Simulation summary

Within PET-OMAD-S (machine-learned potential), orthorhombic Al4 As7 Ga1 In2 (Imm2) (remark: without LO-TO splitting) is found to have a highest optical phonon frequency at Γ of 355 cm⁻¹.
w-boron nitride (P6_3mc) was studied in r2SCAN+D4 (remark: without LO-TO splitting), where its highest optical phonon frequency at Γ equals 1150 cm⁻¹. Measurements on BN (hexagonal, P63/mmc) find a highest zone-centre phonon of 1370 cm⁻¹ (Lorentz oscillator parameters from literature infrared data).